Simulation summary

| Crystal | Symmetry | System | Method | Result | measured |
|---|---|---|---|---|---|
| willemite-II silicon nitride | - | carbon at the nitrogen position, sublattice concentration 1/16 | HSE06@PBE | calculated widest gap near the Fermi level 2.400 eV; calculated gap between filled and empty levels 2.256 eV; net spin moment of the cell 1 μB; largest spin moment on one atom 0.221 μB | undoped Si3N4 (amorphous): band gap = 5.0 eV (approximate value) |
| ordered Cd0.25Mg0.75F2 | C2/m, No. 12 | oxygen at the fluorine position (site 3 of 3), dopant: O, 12.5% | RPBE+D3 | calculated widest gap near the Fermi level 3.481 eV; calculated gap between filled and empty levels 1.149 eV | - |
| wurtzite magnesium telluride | - | neutral magnesium vacancy, 36-atom supercell | HSEsol | calculated widest gap near the Fermi level 2.420 eV; calculated gap between filled and empty levels 0.095 eV; net spin moment of the cell 2 μB; largest spin moment on one atom 0.292 μB | undoped MgTe (β, wurtzite, P63mc): band gap = 3.49 eV (direct) |
| ordered InAl0.5Ga0.5S3 | R3, No. 146 | - | GGA-PBE | calculated widest gap near the Fermi level 0.981 eV; calculated gap between filled and empty levels 0.981 eV | - |
| ordered Sc0.5In0.25Ga0.25N | P21/m, No. 11 | - | HSE06 | calculated widest gap near the Fermi level 2.605 eV; calculated gap between filled and empty levels 2.605 eV | - |
| ordered SnSe0.5S1.5 | R-3m, No. 166 | - | GGA-PBE | calculated widest gap near the Fermi level 0.754 eV; calculated gap between filled and empty levels 0.754 eV | - |
| NbAlPb2O6 | P4/mmm, No. 123 | - | HSE06 | calculated widest gap near the Fermi level 1.762 eV; calculated gap between filled and empty levels 1.762 eV | - |
| ordered Ga0.5Al0.5As0.5Sb0.5 | R3m, No. 160 | neutral aluminum-on-gallium antisite, 28-atom supercell | PBE0 | calculated widest gap near the Fermi level 1.219 eV; calculated gap between filled and empty levels 1.219 eV | - |
| SnCaRb2Cl6 | R3, No. 146 | - | HSE06@PBE | calculated widest gap near the Fermi level 4.573 eV; calculated gap between filled and empty levels 4.573 eV | - |
| Ti3SrBa2O9 | P4mm, No. 99 | niobium at the titanium position (site 1 of 3), sublattice concentration 1/6 | LDA | calculated widest gap near the Fermi level 1.630 eV; calculated gap between filled and empty levels 0.000 eV | - |
| ordered In0.5Al0.5P | P-4m2, No. 115 | - | mBJ | calculated widest gap near the Fermi level 2.376 eV; calculated gap between filled and empty levels 2.376 eV | In0.5Al0.5P (alloy, F-43m): smallest direct gap = 2.61 eV (film, 6e+17 carriers per cm³, p-type cladding layer in laser structure, photoreflectance) |
| ordered Hg0.25Zn0.75S | Pm, No. 6 | +2% biaxial strain in the (010) plane ({11-20} of the parent hexagonal lattice) | HSE06 | calculated widest gap near the Fermi level 2.088 eV; calculated gap between filled and empty levels 2.088 eV | - |
| Be2KBO3F2 | R32, No. 155 | arsenic at the oxygen position, sublattice concentration 1/12 | HSE06@PBE | calculated widest gap near the Fermi level 2.675 eV; calculated gap between filled and empty levels 2.026 eV; net spin moment of the cell 1 μB; largest spin moment on one atom 0.302 μB | undoped Be2KBO3F2 (R32): optical gap = 8.43 eV (UV absorption edge) |
| 2H-molybdenum diselenide | P63/mmc, No. 194 | - | PBEsol0 | calculated widest gap near the Fermi level 1.920 eV; calculated gap between filled and empty levels 1.920 eV | band gap = 1.1 eV (n-type) |
| MgCdTe2 | R3m | Ga substituting for Mg, under +0.75% of biaxial strain in the (0001) plane ({111} on the underlying cubic axes), 1 in 7 | mBJ | calculated widest gap near the Fermi level 1.750 eV; calculated gap between filled and empty levels 0.072 eV | - |
| ordered Cd0.75Zn0.25S0.75Se0.25 | Ima2, No. 46 | indium at the zinc position, sublattice concentration 1/4 | GGA-PBEsol | calculated widest gap near the Fermi level 0.730 eV; calculated gap between filled and empty levels 0.000 eV | - |